When Ag2AlCa3 in P4/mmm is calculated with AM05, the cell volume per atom is 24.3 Å3/atom.
We ran DFT (PBEsol) on HfZrCN in Pmma and found that its cell volume per atom is 12.0 Å3/atom.
When Cu3Pd in P63/mmc is calculated with EAM (force field), the cell volume per atom is 12.8 Å3/atom. In the lab, Cu3Pd (P4/mmm) shows a volume of 12.50 Å³/atom (diffraction).
We ran vdW-DF3-opt2 on BaLi2P2 in I4/mmm and found that its cell volume per atom is 19.7 Å3/atom.
We ran PET-OMat-S (machine-learned potential) on Al3In2N5 in R3m and found that its cell volume per atom is 12.7 Å3/atom.
We ran HSE06+D3 on BiSBr in P3m1 and found that its cell volume per atom is 30.6 Å3/atom. In the lab, BiSBr (Pnma) shows a volume of 26.00 Å³/atom (diffraction).
When Ag3Mo2Rh3 in Amm2 is calculated with r2SCAN+SOC, the cell volume per atom is 15.4 Å3/atom.
When AlIn3P2Sb2 in Cm is calculated with OFR2, the cell volume per atom is 28.2 Å3/atom.
When BaN8OSi6 in Imm2 is calculated with CHGNet 0.3.0 (machine-learned potential), the cell volume per atom is 12.2 Å3/atom.
When hexagonal close-packed titanium (under biaxial strain of +0.5% in the (10-10) plane) is calculated with spline MEAM (force field), the cell volume per atom is 17.5 Å3/atom. Measurements on unstrained Ti (P63/mmc) find a volume of 17.66 Å³/atom (diffraction).
When AgCCuY2 in P4/mmm is calculated with MS-PBEl, the cell volume per atom is 19.1 Å3/atom.
We ran r2SCAN+rVV10 on PdAu3N in Pm-3m and found that its cell volume per atom is 15.5 Å3/atom.
We ran r2SCAN meta-GGA on CsK2Nb3O9 in P3m1 and found that its cell volume per atom is 13.7 Å3/atom.
When BiFeLa3 in R3m (under biaxial strain of -2% in the (0001) plane) is calculated with HSE12s+SOC, the cell volume per atom is 28.5 Å3/atom.
When CsRbK2CuAs2 in R3m is calculated with DFT (PBEsol), the cell volume per atom is 37.8 Å3/atom.
When Cu2K2S4Th in C2/m (pressure: 1.5 GPa) is calculated with HISS, the cell volume per atom is 22.6 Å3/atom.
We ran SevenNet-l3i5 (machine-learned potential) on ILi6O5Sb in F-43m and found that its cell volume per atom is 13.4 Å3/atom.
We ran DFT (PBEsol) on C40 vanadium disilicide and found that its cell volume per atom is 12.4 Å3/atom. Measurements on VSi2 (P6222) find a volume of 12.82 Å³/atom (diffraction).
When AlAsB3N3 in R3m is calculated with GFN1-xTB (tight binding), the cell volume per atom is 9.1 Å3/atom.
We ran DFT (PBEsol) on MnO3Sr2 in Immm and found that its cell volume per atom is 14.2 Å3/atom.
When Sb2Se3S in Cm is calculated with r2SCAN+D3(BJ), the cell volume per atom is 27.4 Å3/atom.
We ran r2SCAN+SOC on Ti3WN2 in Imma and found that its cell volume per atom is 12.2 Å3/atom.
When Na3TeF in Pm-3m is calculated with r2SCAN+D4, the cell volume per atom is 20.2 Å3/atom.
When CdMgS2 in R3m (pressure: 6 GPa) is calculated with PET-MAD-S 1.6+D3(BJ) (machine-learned potential), the cell volume per atom is 21.7 Å3/atom.